First-principles data

Formula & Space group & Functional & Result & observed \\
\hline
LaYNiPd & Amm2 & DFT-r2SCAN & shear modulus μ 23.4 GPa; Young's modulus of elasticity 63.5 GPa; Poisson's ratio 0.36; mass per unit volume 7.19 g/cc; K 74.6 GPa; universal anisotropy index A^U 0.45 & - \\
Ca$_2$Al$_3$Si$_3$O$_{13}$ & P2$_1$/m & DFT-r2SCAN & hole effective mass along b 1.3 m0; effective mass of holes at 3° to the c-axis 3.7 m0 & - \\
ordered SnTe$_{0.5}$Se$_{1.5}$ & Pm & DFT-HSE06 & theoretical VBM–CBM gap 0.39 eV & - \\
Y$_4$MgGa$_{12}$ & Im-3m & DFT-r2SCAN & enthalpy of formation -0.53 eV/atom & - \\
Ni8Ge2B3 & Pmmn & DFT-r2SCAN & width of the photon-energy range with hyperbolic dispersion 0.00 eV; absorptive part ε$_2$ of the interband dielectric function averaged from 800 to 2500 nm 38 & - \\
VRhIrPt & Pmmm & DFT-r2SCAN & shear modulus μ 176 GPa; Young's modulus of elasticity 439 GPa; Poisson's ratio 0.25; mass per unit volume 16.1 g/cc; K 289 GPa; universal anisotropy index A^U 0.34 & - \\
Cs$_2$TlP & Imm2 & r2SCAN+rVV10 & Cs 5p PDOS per atom integrated over occupied states 5.9; Cs 5p-band center vs. VBM (occupied states) -9.83 eV; Tl 6s PDOS per atom integrated over occupied states 1.6; Tl 6s-band center vs. VBM (occupied states) -5.67 eV; Tl 6p PDOS per atom integrated over occupied states 1.8; P 3p PDOS per atom integrated over occupied states 4.2 & - \\
BaY2Ni4Ga2 & C2/m & DFT-r2SCAN & width of the photon-energy range with hyperbolic dispersion 0.00 eV; absorptive part ε$_2$ of the interband dielectric function averaged from 800 to 2500 nm 35 & - \\
ordered Mg$_2$RhSn$_{0.5}$Si$_{0.5}$ & P-6m2 & DFT-r2SCAN & average net Bader charge per Mg atom 1.53 e; average net Bader charge per Rh atom -2.61 e; average net Bader charge per Sn atom -0.34 e; average net Bader charge per Si atom -0.55 e & - \\
SrCuF$_6$ & P-1 & DFT-r2SCAN & V/N 12.1 Å^3/atom & - \\
Hf3Ni7Si4 & C2/m & DFT-r2SCAN & first-neighbor distance r(Ni–Si) 2.27 Å; first-neighbor distance r(Hf–Ni) 2.70 Å; first-neighbor distance r(Hf–Si) 2.70 Å & - \\
Mg$_2$PoSe & I-42d & r2SCAN+rVV10 shifted to the HSE06 gap & ordinary refractive index at 589 nm 2.51; refractive index along the c axis at 589 nm 2.54 & - \\
β-ZnC$_2$O$_4$ & - & DFT-r2SCAN & ΔE(VB1–VB2) 0.00 eV & - \\
Sr$_3$In$_8$Ge$_3$ & Immm & DFT-r2SCAN & enthalpy of formation -0.32 eV/atom & - \\
Sn2Te3 & P-1 & r2SCAN+rVV10 & NN Te–Te separation 2.78 Å; first-neighbor distance r(Sn–Te) 2.91 Å & - \\
Ca$_3$Au$_3$Al$_8$ & C2/m & DFT-r2SCAN & total DOS at the Fermi energy calculated with SOC 0.28 per eV per atom & - \\
La2Ti3VO10 & C222 & r2SCAN+U & transport spin polarization P$_t$ 99 % & - \\
NbPd6In & P4/mmm & DFT-r2SCAN & absolute value of eQV_zz/h at the indium nucleus 22.9 MHz; frequency of the uppermost In NQR line 3.82 MHz & - \\
Y3AlSe6 & Cmc21 & r2SCAN + spin-orbit coupling & SOC-induced valence-band spin splitting 0.00 meV; linear spin-splitting coefficient for holes 0.07 eV Å; conduction-band spin splitting Δ$_c$ 0.00 meV & - \\
dry ice (CO$_2$) & - & r2SCAN+rVV10 & V/N 13.4 Å^3/atom & volume = 14.82 Å³/atom (150 K, diffraction) \\
YNb$_2$O$_5$N & P1 & DFT-r2SCAN & average net Bader charge per Y atom 2.28 e; average net Bader charge per Nb atom 2.75 e; average net Bader charge per O atom -1.26 e; average net Bader charge per N atom -1.48 e & - \\
Sc$_7$CCl$_{12}$ & R3 & DFT-r2SCAN & Sc 3d partial density of states at the Fermi level per eV per Sc atom 0.74; C 2p partial density of states at the Fermi level per eV per C atom 0.005; Cl 3p partial density of states at the Fermi level per eV per Cl atom 0.019 & - \\
C$_9$H$_{14}$N$_4$O$_3$ & Pc & r2SCAN+rVV10 & N 2p PDOS per atom integrated over occupied states 3.2; N 2p-band center vs. VBM (occupied states) -4.81 eV & - \\
Y$_2$RhPd$_3$Ge$_4$ & P-4m2 & DFT-r2SCAN & enthalpy of formation -0.82 eV/atom & - \\
Li$_3$Cr$_2$PaSe$_6$ & C2/m & DFT-r2SCAN & mean Bader atomic volume of lithium 3.9 Å³; mean Bader atomic volume of chromium 12.0 Å³; mean Bader atomic volume of protactinium 19.8 Å³; mean Bader atomic volume of selenium 31.9 Å³ & - \\
AgPtTe$_4$ & C2/m & r2SCAN+rVV10 & V/N 25.6 Å^3/atom & - \\
LiAm2O3 & Immm & DFT-r2SCAN & average net Bader charge per Li atom 0.87 e; average net Bader charge per Am atom 1.71 e; average net Bader charge per O atom -1.43 e & - \\
C$_{24}$H$_{32}$O$_5$ & P1 & r2SCAN+rVV10 shifted to the HSE06 gap & refractive index extrapolated to infinite wavelength 1.66; ε$_{inf}$ 2.74; n(589 nm) 1.68; long-wavelength birefringence 0.140; birefringence value (Δn) at λ = 589 nm 0.156; ν$_d$ 34 & - \\
Ag3GeF6 & Pnnm & DFT-r2SCAN & real part ε$_1$ of the complex permittivity for 633 nm light 3.2; ε″(633 nm) 0.27 & - \\
BaSb2Te4 & Cmcm & r2SCAN+rVV10 & mean Bader atomic volume of barium 29.1 Å³; mean Bader atomic volume of antimony 25.3 Å³; mean Bader atomic volume of tellurium 41.8 Å³ & - \\
LaCu$_5$ & F-43m & DFT-r2SCAN & shear modulus μ 26.1 GPa; Young's modulus of elasticity 72.4 GPa; Poisson's ratio 0.39; mass per unit volume 8.32 g/cc; K 106 GPa; universal anisotropy index A^U 0.06 & - \\
Bi$_3$Mn$_2$O$_7$ & Cm & r2SCAN+U & formation energy relative to the convex hull 61 meV atom⁻¹; mass per unit volume 8.25 g/cc; formation energy per atom including spin-orbit coupling -1.459 eV/atom & - \\